Calculated properties

With r²SCAN+rVV10, we obtain for Bi₂Pb₃Se₆ (R3̄m) a volume per atom of 28.9 Å3/atom.
Calculations on NiGeS (R3) with r2SCAN meta-GGA yield a total magnetic moment per atom of 0.00 μ_B/atom.
With Boltzmann equation in PET-MAD, on a structure that the potential relaxed and DFT didn't, we obtain for Mg₃Y₂P₄ (P3m1) (temperature: 300) a fractional contribution of the wave-like channel to κph at T = 300 K from the BTE using a machine-learning potential (MLP) of 4 %, a 4ph share of the total scattering rate of heat-carrying phonons at 300 K (phonon BTE with an ML potential) of 7 % and a Λ50 at 300 K (phonon BTE, MLIP) of 40.8 nm.
Calculations on ordered Ta₀.₄Nb₀.₆ (I4/mmm) with r2SCAN meta-GGA yield a density of 11.81 g/cc, an energy above the convex hull of competing phases of -3 meV per atom, a cohesive energy of 7.04 eV/atom and a total density of states (TDOS) at EF of 1.33 per eV per atom.
With r2SCAN meta-GGA, we obtain for AlPO₄ (aluminium orthophosphate) (Cc) an optical permittivity ε_opt of 2.11. In the lab, AlPO4 (P3221) shows an electronic permittivity of 2.32 (in the basal plane, optical value quoted from Weber's handbook).
With r²SCAN+rVV10, we obtain for PdPrSb₂ (P4/nmm) (remark: 4f levels left out) a calculated band gap of 0.00 eV.
Calculations on Cr₃TaH₈ (Pm3̄m) with r2SCAN meta-GGA yield a volume per atom of 7.2 Å3/atom.
With r²SCAN+rVV10, we obtain for SnICl (Pnma) (remark: without LO-TO splitting) a highest Γ-point phonon frequency of 223 cm-1.
Calculations on YRhP (P63/mmc) with r2SCAN meta-GGA yield a total magnetic moment per atom of 0.00 μ_B/atom.
With r2SCAN meta-GGA, we obtain for Be₄MgLi (F4̄3m) an electron-phonon resistivity at 300 K of 6.9 μΩ-cm.
With r²SCAN+rVV10, we obtain for PtRb₂CsGe₄ (Pmmn) a total magnetic moment per atom of 0.00 μ_B/atom.
With r2SCAN meta-GGA, we obtain for MAX-phase SnHf₂N a ρel-ph (T = 300 K, lowest-resistivity direction) of 14.07 μΩ-cm, a maximum-to-minimum directional resistivity ratio of 2.94, a r2SCAN electron-phonon resistivity at 77 K in the Ziman approximation of 2.73 μΩ-cm, a phonon-limited temperature coefficient of resistivity α (r2SCAN, 300 K) of 0.389 % per K, a τ_Drude (300 K, r2SCAN) of 8.3 fs and a r2SCAN plasma frequency of 5.70 eV.
Calculations on La₂O₂Te (lanthanum oxytelluride) (I4/mmm) with r²SCAN+rVV10 yield an energy above the convex hull of competing phases of -220 meV per atom.
Calculations on SnMgNa₂S₄ (I4̄) with r²SCAN+rVV10 yield an E_f of -1.16 eV/atom.
Calculations on GaDy₃O₆ (Cmc2₁) with r2SCAN meta-GGA yield a static dielectric constant ε0 of 13.3.
Calculations on RbIF₂ (R3̄m) with r²SCAN+rVV10 yield an E_f of -1.97 eV/atom.
Calculations on gray antimony (Sb) with HSE06 with spin-orbit coupling yield an E_inv (HSE06, negative for inverted bands) of -1.65 eV, a bandgap calculated using HSE06 with SOC of 0.00 eV and a HSE06 topologically non-trivial gap of 0.00 eV.
Calculations on SrC4O4 (P4/m) with r2SCAN meta-GGA yield a density of 2.79 g/cc, an energy above the convex hull of competing phases of 399 meV per atom and a cohesive energy of 6.04 eV/atom.
Calculations on CuAsTe (P21/m) with rev-vdW-DF2 yield a volume per atom of 24.4 Å3/atom.
With r²SCAN+rVV10, we obtain for LiOsB (P4/nmm) a width of the photon-energy interval showing hyperbolic behaviour of 0.09 eV, a chroma of 10, a L* value of 62, a CIELAB red–green component of -7, a yellowness (b*) of -7 and a lowest plasma energy ħω_p over all polarisations of 1.94 eV.
With DFT (PBEsol), we obtain for CuLa₂ (P6₃/mmc) an E_f of 0.12 eV/atom.
Calculations on K2AgAsCl6 (Fm-3m) with HSE06 hybrid DFT yield a calculated direct gap Eg^dir of 3.22 eV.
With r²SCAN+rVV10, we obtain for ScCsF₃ (P6₃/mmc) a width of the transparency window above the lowest plasmon of 5.95 eV, a width of the photon-energy interval showing hyperbolic behaviour of 2.28 eV, a chroma of 10, a L* value of 62, a CIELAB red–green component of -2 and a yellowness (b*) of 10.
With r2SCAN meta-GGA, we obtain for D024 Pt₃Ti a volume per atom of 15.1 Å3/atom. Experiment gives Pt3Ti (P-3m1) a volume of 14.61 Å³/atom (diffraction).
Calculations on ScAlO₃ (scandium orthoaluminate) (P6₃/mmc) with r²SCAN, of the electrons alone, at long wavelengths yield an optical refractive index of 1.939 and a n_max − n_min of 0.086.
With HSE06 hybrid DFT, we obtain for NaTa(BO3)2 (R-3) a volume per atom of 11.2 Å3/atom.
With r2SCAN meta-GGA, we obtain for ZnCuLa₆ (P4/mmm) a volume per atom of 31.8 Å3/atom.
With r2SCAN meta-GGA, we obtain for RhPS (R3) a density of 6.06 g/cc, an energy above the convex hull of competing phases of -210 meV per atom and a cohesive energy of 4.79 eV/atom. In the lab, RhPS (pyrite type) shows a density of 6.14 g/cm³ (298 K, X-ray density).
Calculations on In₅HgPt₆ (Imm2) with r2SCAN meta-GGA yield a density of 13.09 g/cc, an energy above the convex hull of competing phases of 28 meV per atom, a cohesive energy of 4.41 eV/atom and a total density of states (TDOS) at EF of 0.30 per eV per atom.
With r2SCAN meta-GGA, we obtain for BiPbLiF₈ (I4̄) an E_f of -2.47 eV/atom.
Calculations on Na₁₁Te₄F₃ (I4mm) with r2SCAN meta-GGA yield a static dielectric constant ε0 of 9.8.
With r²SCAN, of the electrons alone, at long wavelengths, we obtain for CsAlO₂ (caesium aluminate) (Fd3̄m) an optical refractive index of 1.753 and a n_max − n_min of 0.000.